First-principles data

the cerium silver arsenide CeAgAs2 (No. 129) was studied in GGA-PBEsol, where its a equals 4.034 Å and its c-axis lattice parameter equals 9.972 Å. In experiments on CeAgAs2 (P4/nmm), a = 4.078, c = 10.526 Å (diffraction).
Within r²SCAN, the gallium cobalt nitride Ga15CoN16 (No. 229) is found to have an a of 8.405 Å.
Within r²SCAN, the La-Au-Zn compound La3AuZn2 (No. 123) is found to have an a of 3.774 Å, a c-axis lattice parameter of 11.18 Å, a density of 7.763 g/cm3, an average nearest-neighbor distance ⟨dNN⟩ of 3.240 Å and a minimum distance between any two atoms of 3.217 Å.
Cu2SbTe3 (Cc) was studied in r²SCAN, where its a equals 6.988 Å, its unit-cell edge length b equals 14.64 Å and its c-axis lattice parameter equals 7.087 Å.